Crystal; Space group; System; Functional; Remark; Result; measured
monoclinic magnesium metasilicate; C2/m; ε_[010] = +2.25%, uniaxial; rigid-ion Morse (force field); -; "energy relative to the unstrained cell 4.475 meV/atom; uniaxial stress, positive in tension 6.188 GPa"; -
rhombohedral CMoTi; R3m; -; DFT (LDA); -; "density of states within about 0.2 eV of the Fermi level 0.745 states/eV per atom; mean Fermi velocity 2.554 10⁵ m/s"; -
orthorhombic AgCu₅Pb₂; Amm2; -; DFT (PBEsol); -; energy of formation 0.22 eV per atom; -
rhombohedral N₄Nb₂TaTi; R-3m; -; DFT (PBEsol); -; density of states within about 0.2 eV of the Fermi level 0.421 states/eV per atom; -
tetragonal germanium; P4₃2₁2; -; r²SCAN+rVV10; -; theoretical smallest direct gap 0.760 eV; -
Ge2SbScTe5; P3m1; -; DFT (LDA); doubtful: the gap is so narrow that the bands may be inverted; mean electron mass 0.43 electron masses; -
trigonal Al₂Cu; P-3m1; (0001)-plane biaxial strain: +1%; DFT (PBEsol); -; "lattice constant a 2.860 Å; lattice constant c 6.161 Å; density 4.470 g/cm³; mean distance to the nearest neighbour 2.547 Å; shortest distance from Al to its first shell of neighbours 2.547 Å; longest distance from Al to its first shell of neighbours 2.860 Å"; unstrained Al2Cu (khatyrkite, I4/mcm): density = 4.42 g/cm³ (calculated from X-ray cell, natural crystal with minor Zn)
cubic F₆GeKNa; F-43m; (001)-plane biaxial strain: -1.5%; SCAN; -; volume 14.2 Å³ per atom; -
CdZnSn2O6; R3; -; DFT (r2SCAN); doubtful: it includes the strain energy of another functional's geometry; energy of formation -1.73 eV per atom; -
orthorhombic Ba₂O₆PbTi; Amm2; (001)-plane biaxial strain: -1.5%; TPSS; -; theoretical smallest direct gap 1.637 eV; -
TaTiPd2Si4; Pm; -; DFT (PBE); -; density of states within about 0.2 eV of the Fermi level 0.349 states/eV per atom; -
WTeMo2O12; P4; -0.75% biaxial strain in the (100) plane; DFT (PBEsol); -; volume 13.1 Å³ per atom; -
CuAu-I ordered Ga₀.₅In₀.₅As; P-4m2; (001)-plane biaxial strain: +1%; DFT (LDA); -; theoretical band gap 0.00 eV; Ga0.5In0.5As (alloy, F-43m): band gap = 0.72 eV (polycrystal, 300 K, direct, n = 5e16 to 2.5e18 cm-3, photoconductivity)
cubic perovskite calcium tin oxide; -; -; rigid-ion Morse (force field); -; volume 12.9 Å³ per atom; volume = 12.28 Å³/atom (diffraction)
Ba2PbGeF12; C2/m; -; PET-MAD-S 1.6 (machine-learned potential); -; energy of formation -3.19 eV per atom; -
monoclinic ordered Sn₀.₅Ge₀.₂₅Si₀.₂₅O₂; C2; ε_[100] = -3%, uniaxial; RPBE; -; "energy relative to the unstrained cell 0.808 meV/atom; uniaxial stress, positive in tension -0.481 GPa"; -
cubic BaHfNbO₆Sr; F-43m; -; DFT (r2SCAN); -; volume 13.8 Å³ per atom; -
trigonal As₃Ga₅InP₃; P3m1; -; DFT (r2SCAN); -; mean electron mass 0.18 electron masses; -
monoclinic ordered MgSn₀.₅Ge₀.₅N₂; Pc; (100)-plane biaxial strain: -0.75%; DFT (PBE); -; "lattice constant a 5.408 Å; lattice constant b 6.767 Å; lattice constant c 5.700 Å; density 4.712 g/cm³; mean distance to the nearest neighbour 1.978 Å; shortest distance from Sn to its first shell of neighbours 2.054 Å"; -
CaYGaO4; I4mm; -; MACE-MPA-0+D3(BJ) (machine-learned potential); -; energy of formation -2.96 eV per atom; -
trigonal Al₃N₂P; P3m1; -; PET-OMat-S (machine-learned potential); -; lowest optical phonon at the zone centre (negative if imaginary) 103.7 cm⁻¹; -
rhombohedral ordered SnS₁.₇₅Te₀.₂₅; R3m; (0001)-plane biaxial strain: +1%; hybrid DFT (HSE06); -; theoretical smallest direct gap 0.995 eV; -
orthorhombic Hf₂KO₆Sc; Amm2; -; DFT (PBE); -; energy of formation -3.14 eV per atom; -
tetragonal CSiSn₂; P-4m2; -; DFT (PBEsol); -; volume 21.1 Å³ per atom; -